Ca2Os3B5 (C2): theory against experiment

Volume: measured: 14.06 Å³/atom (diffraction) | calculated: DFT (r2SCAN) 13.97 Å³/atom; DFT (PBE) 14.15 Å³/atom